Simulation summary

When WTlOBr4 (space group C2/m) (+1.6% biaxial strain in the (100) plane, other dimensions held) is calculated with r2SCAN, the DOS within ~0.2 eV of E$_F$ is 0.878 states/eV per atom. When Hg3ZnSe4 (space group R3m) (+2% biaxial strain in the (11-20) plane) is calculated with SG4, the calculated E$_g$ is 0.00 eV. We ran r2SCAN on CrB-type VB (remark: without LO-TO splitting) and found that its highest optical phonon frequency at Γ is 792 1/cm. When Sc3S2 (space group R-3m) is calculated with M11-L, the calculated E$_g$ is 0.00 eV. When 3C-SiC is calculated with PBEsol (remark: without LO-TO splitting), the highest optical phonon frequency at Γ is 789 1/cm. When it is measured, the highest zone-centre phonon is 797.5 cm⁻¹ (3C (zinc blende), 292 K, FTIR reflectance). We ran r2SCAN on LaBiO$_2$Se (space group P2$_1$/m, #11) (+3% [001] uniaxial strain) and found that its unit cell dimension a is 6.830 Å, its lattice constant b is 4.060 Å, its lattice parameter c is 8.116 Å, its ρ is 7.111 g/cc, its avg. NN distance r$_{NN}$ is 2.488 Å and its shortest La nearest-neighbour distance is 2.400 Å. When Pt2RhZn (space group Pmm2) is calculated with PBEsol, the Poisson's ratio (Voigt–Reuss–Hill average) is 0.356, the polycrystalline longitudinal elastic wave velocity v$_l$ is 4.576 km s⁻¹, the polycrystalline transverse sound velocity is 2.166 km s⁻¹ and the Debye temperature from elastic constants is 299.2 K. We ran DD-RSH-CAM+SOC on ScInTeS$_5$ (space group P1, #1) and found that its calculated smallest direct gap is 2.865 eV. When Sc$_3$Ru$_3$Ge$_2$Si (space group P$\bar{6}$2m, #189) is calculated with LDA (remark: doubtful: it includes the strain energy of another functional's geometry), the ΔE$_f$ is -0.92 eV per atom. When Mg3Zn2O5 (space group C2/m) (+0.75% biaxial strain in the (010) plane) is calculated with r²SCAN+D3(BJ), the strain energy is 1.249 meV atom⁻¹ and the avg. in-plane stress (+ = tension) is 2.833 GPa. When MgMoO$_4$ (space group C2/c, #15) is calculated with r2SCAN, the cell volume per atom is 11.3 Å³/atom. In the lab, MgMoO4 (C2/m) shows a volume of 13.23 Å³/atom (293 K, diffraction). When MgSc$_2$Sn (space group P4/mmm, #123) is calculated with LAK, the DOS within ~0.2 eV of E$_F$ is 1.021 states/eV per atom and the avg. Fermi velocity v$_F$ is 2.803 10⁵ m/s. We ran r2SCAN on Hf$_4$ON (space group Cmmm, #65) (lattice fixed to that of Hf$_4$CN) and found that its DOS within ~0.2 eV of E$_F$ is 0.376 states/eV per atom, its direction-averaged Drude plasma frequency is 3.623 eV and its bulk resistivity × MFP, directional mean is 18.28 10⁻¹⁶ Ω m². When Y$_3$Ag$_3$ZrTe$_8$ (space group R$\bar{3}$m, #166) (lattice fixed to that of Y$_3$In$_3$ZrTe$_8$) is calculated with B1WC, the calculated smallest direct gap is 1.206 eV. We ran PBEsol on Cu$_3$AsTe$_2$Se$_2$ (space group C2, #5) (+1% [001] uniaxial strain) and found that its DOS within ~0.2 eV of E$_F$ is 0.365 states/eV per atom, its strain energy is 0.304 meV atom⁻¹ and its uniaxial stress (tension positive) is 0.398 GPa. When InAl5P6 (space group R3) is calculated with PBEsol+D3(BJ), the hole eff. mass (directional harmonic avg.) is 0.406 m_0. When LiAlC$_2$O$_6$ (space group R$\bar{3}$, #148) is calculated with PET-OMat-S (machine-learned potential), the minimum optical phonon frequency ω$_{min}$ at the Γ point (imaginary modes negative) is 204.7 1/cm. When AgHg2InSe2S2 (space group Cm) is calculated with PET-OMat-S (machine-learned potential), the compression modulus is 43 GPa. We ran mBEEF on TiSiSb (space group P4/nmm, #129) and found that its cell volume per atom is 17.5 Å³/atom. When CsLaTe2O8 (space group P-3m1) is calculated with AM05, the CBM effective mass is 0.76 m_0. We ran PBEsol on MgGaAl (space group I4mm, #107) and found that its cell volume per atom is 18.2 Å³/atom. When GaAlP2 (space group C2/m) (at 1 GPa) is calculated with r2SCAN (remark: doubtful), the low-frequency dielectric constant is 11.4. We ran vdW-DF3-opt2 on Rh3Sn (space group I4/mmm) (remark: doubtful: it includes the strain energy of another functional's geometry) and found that its ΔE$_f$ is -0.24 eV per atom. When Ba$_3$Sc$_4$O$_9$ (space group R$\bar{3}$, #148) is calculated with MACE-MPA-0 (machine-learned potential), the G$_{VRH}$ is 62.26 GPa, the modulus of elasticity (Hill average) is 159.3 GPa, the Poisson's ratio (Voigt–Reuss–Hill average) is 0.279, the polycrystalline longitudinal elastic wave velocity v$_l$ is 6.285 km s⁻¹, the polycrystalline transverse sound velocity is 3.480 km s⁻¹ and the Debye temperature from elastic constants is 469.5 K.